DFT results

NiZnInSb (P3m1) by LDA -> volume 18.3 Å³/atom
W3MoSi8 (Cmmm), (010) surface, 3.9 Å film by GGA-PBE -> average nearest-neighbor distance 2.519 Å, film thickness (nucleus to nucleus) 2.497 Å, shortest interatomic contact 2.467 Å
YLuO3 (C2/m, #12) by vdW-DF-C09 -> orientationally averaged effective hole mass (harmonic average) 0.890 m0
Sb2STe2 (R3m, #160), two-dimensional (2D) nanosheet, 3 monolayers by PBE+D3(BJ) -> average nearest-neighbor distance 2.900 Å, distance between the outermost atomic planes 26.42 Å, mean interlayer distance 9.650 Å
rhombohedral GeTe (11-20) surface, 6.2 Å thick film by SCAN (remark: doubtful: it includes the strain energy of another functional's geometry) -> surface energy σ 0.42 J m-2
Te-I by PBE+D4 -> computed E_gap (HOMO-LUMO) 0.000 eV
luzonite-type Ga0.75In0.25P, neutral phosphorus antisite on the indium site, 32-atom host supercell, chemical potentials taken from the elemental phases by MACE-MPA-0 (machine-learned potential) -> formation energy E_f 1.87 eV
ordered K0.5Rb0.5Mg2AsS (C222, #21) by GGA-PBE -> maximum zone-centre vibrational frequency of the computational cell 396.8 cm^-1, mixing enthalpy with respect to I-4m2 RbMg2AsS and I-4m2 KMg2AsS 1.575 meV atom⁻¹
Ga2AlN3 (P3m1, #156), nitrogen-site carbon (next to 3 Al and 1 Ga), 1 in every 12 substituted by GGA-PBE -> ΔE_sub 4.12 eV
ordered Hf0.25Zr0.5Ti1.25N (Amm2, #38) by GGA-PBEsol -> DOS within ~0.4 eV of EF 0.516 states/eV per atom, mixing enthalpy with respect to Amm2 Zr3Ti5N4 and Amm2 Hf3Ti5N4 0.120 meV atom⁻¹
Cu2WP2Cl2, tungsten-site niobium in a sheet, 1 in every 4 substituted by GGA-PBEsol -> ΔE_sub -1.11 eV
LaCuOS (P4/nmm, #129), sulfur-site bromine, 1 in every 8 substituted by GGA-PBEsol -> unit-cell parameter a 3.995 Å, lattice constant c 8.486 Å, ⟨dNN⟩ (dopant site, 4-fold coordination) 3.093 Å, per-atom volume change ΔV/V0 4.287 %
ordered Mg0.5Zn0.5GeO3 (R3, #146), germanium-site aluminum (site 1 of 2), 1 in every 8 substituted by LDA -> cell spin magnetic moment 0.975 Bohr magnetons, highest spin moment of any atom 0.060 Bohr magnetons
CSi3 (P3m1, #156), silicon-site arsenic (site 6 of 6), 1 in every 24 substituted by GGA-PBE -> DOS within ~0.4 eV of EF 0.186 states/eV per atom
Co6Fe4NiPt (Fmm2, #42) by PW91 -> net spin moment 1.77 μB per atom
ilmenite NaBiO3 (R-3, #148) by r²SCAN -> unit-cell parameter a 5.595 Å, lattice constant c 15.85 Å [measured: a = 5.56, c = 16.02 Å (diffraction)]
ordered AlP0.6As0.4 (Imm2, #44) by PET-MAD-S 1.6 (machine-learned potential) -> volume 21.5 Å³/atom
Pb3SeTe2 (P-3m1), (10-10) surface, 3.9 Å film by GGA-PBEsol (remark: doubtful: the gap is so narrow that the bands may be crossed or inverted) -> computed band-gap energy 0.04 eV
ordered InAs0.5Sb0.5 (11-20) surface (P3m1, #156), 4.4 Å thick film by r²SCAN -> computed minimum vertical band gap 1.805 eV [measured: InAs0.5Sb0.5 (alloy, zinc blende, F-43m): band gap = 0.11 eV (film, 5 K, magneto-infrared transmission)]
ordered W0.5Mo0.5Si2 (C2/m, #12) by GGA-PBE -> DOS within ~0.4 eV of EF 0.123 states/eV per atom
Re3MoS5Se3 (Pm, #6) by PET-OMat-S (machine-learned potential) (remark: doubtful: it includes the strain energy of another functional's geometry) -> mixing enthalpy with respect to Pm Mo4S5Se3 and Pm Re4S5Se3 15.08 meV atom⁻¹
ordered Hf0.5Zr0.5O2 (P-4m2, #115), neutral vacant hafnium site, calculated in a cell of 24 atoms by GGA-PBE -> computed width of the largest electronic gap close to EF 3.084 eV, computed E_gap (HOMO-LUMO) 0.143 eV
NaPd3O4 (Pm-3n, #223) by GGA-PBE -> DOS within ~0.4 eV of EF 0.493 states/eV per atom
ordered Sc0.5Al0.5N (P3m1, #156) by HSE -> computed minimum vertical band gap 4.650 eV